At the HSE level, ZnSe (Fm-3m) (remark: doubtful: it includes the strain energy of another functional's geometry) shows a formation enthalpy of -0.5 eV/atom. Experimentally, ZnSe (F-43m) has a formation enthalpy of -163 kJ/mol (298 K).
According to DFT-LDA, SrSi2 (P-3m1) has an atomic volume of 22 Å3/atom. Experimentally, SrSi2 (P4332) has a volume of 23.26 Å³/atom (diffraction).